First-principles data

GaAl6P7 in I-4m2 / PBEsol / calculated direct band gap: 1.481 eV
CsCNS in Pnma, -0.5% (001) biaxial strain / HSE06@PBE / calculated direct band gap: 5.394 eV
ordered In0.75Ga0.25Te in I422, +3% (110) biaxial strain / HSEsol / calculated direct band gap: 0.728 eV
aluminum cadmium indium oxide AlCdInO4 in R3m / HSE06 / calculated direct band gap: 2.746 eV
molybdenum selenide MoSe2, two-dimensional crystal / PW91 / calculated direct band gap: 1.445 eV
scandium indium aluminum nitride ScIn2AlN4 in P4mm, under uniaxial strain of +2.4% in the [110] direction / MS2 / calculated direct band gap: 0.849 eV
2H-WSSe in P63mc / HSE06 / calculated direct band gap: 2.232 eV; vs measured: WSSe (alloy, P63/mmc): optical gap 1.77 eV (1 layer, micro-photoluminescence peak)
aragonite-type LaBO3, at 3 gigapascals / HSE06 / calculated direct band gap: 6.912 eV